Computed values

With r2SCAN, we obtain for RbSrSi₂NH₆F₂₂ [#1] a V/N of 12.9 Å3/atom.
With r2SCAN, we obtain for Sr₃PdZn₂Sb₄ [#8] (without spin polarization) a V/N of 27.8 Å3/atom.
Calculations on Cd₂SeI₂ [#36] with r²SCAN+D4 yield a V/N of 36.3 Å3/atom.
With r²SCAN+U, we obtain for Y₂NiFeO₆ [#14] a V/N of 11.0 Å3/atom.
Calculations on Mg₂MnVO₄ [#10] with r²SCAN+U yield a V/N of 9.9 Å3/atom.
With r2SCAN, we obtain for Mn₂IrPt [#123] a V/N of 14.2 Å3/atom.
With r2SCAN, we obtain for Sr₅P₂O₂ [#57] a V/N of 26.0 Å3/atom.
With r²SCAN+rVV10, we obtain for HfTiSbSe6 [P21/m] a V/N of 25.3 Å3/atom.
With r2SCAN, we obtain for Ir4Ge3 [Pnma] a V/N of 15.0 Å3/atom.
Calculations on Ga₂SbAs₃ [#156] with r²SCAN+rVV10 yield a V/N of 23.6 Å3/atom.
Calculations on NiGaSbS₄ [#91] with r²SCAN+rVV10 yield a V/N of 20.1 Å3/atom.
With r2SCAN, we obtain for ErFe₄B [#191] a V/N of 12.9 Å3/atom. In the lab, it shows a volume of 12.77 Å³/atom (diffraction).